Computed values

DFT-HSE06 run on SnSi3 (P3m1) finished: calculated direct band gap = 0.652 eV
DFT (LDA) run on InSc2N3 (P-3m1) finished: calculated direct band gap = 2.054 eV
HSE06@PBE run on GeSe, ultrathin sheet finished: calculated direct band gap = 3.184 eV
PW91 run on YLaO3 (P-3m1), +1% biaxial strain in (10-10), no Poisson relaxation finished: calculated direct band gap = 3.981 eV
HSE06+D3(BJ)-ATM run on ZnTe (P63mc) finished: calculated direct band gap = 2.080 eV [measured: ZnTe (cubic, F-43m): band gap 2.26 eV (300 K)]
HSE06@PBE run on Na2K2OI2 (I4/mmm) finished: calculated direct band gap = 2.984 eV
WC run on ordered Cd0.5Zn0.5Te (P3m1), biaxial ε_∥ = +2%, (0001) plane finished: calculated direct band gap = 0.582 eV
HSE06@PBE run on rock-salt LiCl (Fm-3m) finished: calculated direct band gap = 7.763 eV [measured: band gap 9.33 eV]
TASK run on c-HfO2 finished: calculated direct band gap = 5.216 eV [measured: HfO2 (monoclinic, P21/c): smallest direct gap 5.61 eV (powder, 300 K, diffuse reflectance)]
GLLB-SC run on TlAlH4 (I4/mcm), +4.5% biaxial strain in the (001) plane, other dimensions held finished: calculated direct band gap = 1.800 eV
HSE06@PBE run on SeBr (Aea2), +0.8% biaxial strain in the (010) plane finished: calculated direct band gap = 2.185 eV
PBE0@PBE run on SnAl2CaO6 (R32) finished: calculated direct band gap = 3.458 eV